Simulation summary

formula	symmetry	case	functional	remark	result	measured
Ru₄Cu₃Al₃	C2/m, no. 12	+3% isotropic strain within the (001) plane	r2SCAN	-	unit-cell edge length a 15.36 Å; lattice constant b 3.063 Å; lattice parameter c 5.743 Å; mass per unit volume 8.491 g/cc; nearest-neighbor distance averaged over all atoms 2.528 Å; shortest center-to-vertex distance in the Al coordination polyhedron 2.531 Å	-
SnSiO₄	R3̄m, no. 166	-	rigid-ion Morse (force field)	without LO-TO splitting	ω_max(Γ) 1100 cm^-1	-
Sc₃In₂Al₃N₈	Cm, no. 8	+2.25% isotropic strain within the (010) plane	SCAN	-	direction-averaged hole mass mh (harmonic mean) 0.521 m_e	-
ZrO₂	Pbcn, no. 60	-	r2SCAN	-	V/N 12 Å³/atom	ZrO2 (P21/c): volume = 11.73 Å³/atom (298 K, diffraction)
Sr2MnTeO6	I4/m	-	PBEsol	-	mass per unit volume 5.874 g/cc; nearest-neighbor distance averaged over all atoms 2.097 Å; unit-cell edge length a 5.620 Å; lattice parameter c 8.124 Å; average Mn-site bond length (4 nearest neighbors) 2.088 Å	-
rock salt ZrN	-	-	r2SCAN	-	V/N 12 Å³/atom	volume = 11.99 Å³/atom (diffraction)
Pd₂RuNiGe₂	P6̄m2, no. 187	-	PBEsol	-	DOS near EF (about ±0.2 eV) 0.556 states/eV per atom	-
Rb₂AgSbO₄	P2₁/m, no. 11	-	PBEsol	-	CBM effective mass 0.44 m_e	-
hcp Rh	-	-	MS2	-	DOS near EF (about ±0.2 eV) 1.622 states/eV per atom	-
Ge₂Sc₂Te₅	P3̄m1, no. 164	P3̄m1-ordered, unlike-pair fraction 0%	rev-vdW-DF2	-	V/N 28 Å³/atom	-
TaNbMo₂S₈	Pm, no. 6	under uniaxial strain of -3.6% in the [010] direction	r2SCAN+rVV10	-	calculated bandgap 0.0 eV	-
In₂Al₃B₃N₈	Pm, no. 6	-	LAK	-	calculated bandgap 2.7 eV	-
ScBN₂	P3m1, no. 156	-	PBEsol	without LO-TO splitting	ω_max(Γ) 1067 cm^-1	-
Al₂PAs	P3m1, no. 156	-	HSE06	-	calculated bandgap 2.3 eV	-
CdZnSe₂	P4̄m2, no. 115	-	PET-MAD-S 1.6 (machine-learned potential)	-	V/N 26 Å³/atom	-
MoReS2Se2	P-6m2	-	LDA	-	net spin moment 0.0 Bohr magnetons per atom	-
AgLiSe	P4/mmm, no. 123	-	PBEsol	-	DOS near EF (about ±0.2 eV) 0.177 states/eV per atom; mean Fermi velocity ⟨vF⟩ 4.966 10⁵ m/s; c11 38.32 GPa; c12 18.07 GPa; c13 15.63 GPa; c33 195.6 GPa	-
HfZrTiN₃	P3m1, no. 156	+3% isotropic strain within the (0001) plane	PBEsol	-	strain component in the direction normal to (0001) -2.354 %	-
CdZnS₂	R3m, no. 160	-	PBEsol+D3(BJ)	-	calculated Eg (direct) 1.121 eV	-
8H-SiC	-	-	GFN1-xTB (tight binding)	-	calculated Eg (direct) 2.860 eV	SiC (cubic, F-43m): smallest direct gap = 6.0 eV (300 K)
PtBi2	P31m	-3% biaxial strain in the (0001) plane, other dimensions held	PBE	-	DOS near EF (about ±0.2 eV) 0.364 states/eV per atom; mean biaxial stress (tension positive) -4.989 GPa	-
HfRu₂NiSi₄	Pm, no. 6	-	PBEsol	-	DOS near EF (about ±0.2 eV) 0.331 states/eV per atom	-
MnCr₂S₄	C2/m, no. 12	under uniaxial strain of -1.2% in the [010] direction	revTPSS	-	max. atomic spin moment ms 3.808 μ_B	unstrained MnCr2S4 (Fd-3m): ordered moment = 4.7 μB (powder, for Mn, 4.2 K, neutron diffraction)
Co₂Pd	P3̄m1, no. 164	+1.5% isotropic strain within the (0001) plane	LDA	-	DOS near EF (about ±0.2 eV) 0.915 states/eV per atom; mean Fermi velocity ⟨vF⟩ 3.598 10⁵ m/s; spin polarisation near the Fermi level -58.78 %; max. atomic spin moment ms 1.694 μ_B; energy difference ΔE with respect to the unstrained lattice 7.735 meV atom⁻¹; mean biaxial stress (tension positive) 6.724 GPa	-